DFT results

## rhombohedral ordered In0.6Al0.4P0.6As0.4 (space group R3m)
AM05 results
calculated band gap: 0.66 eV

## rhombohedral ordered SnS0.8Te0.2 (space group R-3m)
PET-OMat-S (machine-learned potential) results
bulk modulus: 52 GPa

## hexagonal RhZn2Al6 (space group P-62m)
MACE-MPA-0 (machine-learned potential) results
wavenumber of the lowest-lying optical phonon at the Brillouin zone centre (negative if imaginary): 77.50 cm^-1

## cubic BaSnO3 (space group Pm-3m)
DFT (PBEsol) results
polycrystalline shear modulus in the Voigt-Reuss-Hill approximation: 96.43 GPa
VRH Young's modulus: 238.7 GPa
elastic stiffness coefficient c11: 284.9 GPa
elastic stiffness coefficient c12: 84.83 GPa
elastic stiffness coefficient c44: 94.11 GPa
max. Γ phonon freq. (computed cell): 743.4 cm^-1
observed: shear modulus = 99.9 GPa (polycrystal, 95% dense, ultrasonic pulse-echo), Young's modulus = 244 GPa (cubic, ceramic)

## monoclinic silver carbonate, under an applied pressure of 5 GPa
DFT (PBEsol) results
wavenumber of the lowest-lying optical phonon at the Brillouin zone centre (negative if imaginary): 18.38 cm^-1

## tetragonal ordered Ba0.5Sr0.5PbO2 (space group P4/mmm)
r2SCAN meta-GGA results
remark: doubtful: the cell and its end members may not have kept one structure
ΔE_mix vs. Pm-3m Ba3SrO4 and Pm-3m Pb3SrO4: -11.55 meV atom⁻¹

## rhombohedral BaB2HfO6 (space group R-3), +2% uniaxial deformation along [11-20], cell otherwise fixed
MACE-MPA-0+D3(BJ) (machine-learned potential) results
remark: without LO-TO splitting
highest-frequency Γ mode without LO–TO splitting: 1189 cm^-1

## cubic Ti3Mo5 (space group Im-3m)
PET-OMat-S (machine-learned potential) results
bulk modulus: 186 GPa

## Cs2Ga2Bi2O (space group C2/m)
DFT (PBEsol) results
formation energy from the elements: -0.69 eV per atom

## hexagonal AuAgIn2O4 (space group P-6m2), under an applied pressure of 4 GPa
PET-OMat-S (machine-learned potential) results
average volume per atom: 14.8 Å3/atom

## WC-type HfS (space group P-6m2), -1.2% biaxial strain in the (11-20) plane
r2SCAN meta-GGA results
lattice strain Δd/d0 of the (11-20) planes: 1.057 %

## orthorhombic TaW2MoAs4 (space group Pmm2)
PET-MAD-S 1.6 (machine-learned potential) results
wavenumber of the lowest-lying optical phonon at the Brillouin zone centre (negative if imaginary): 80.54 cm^-1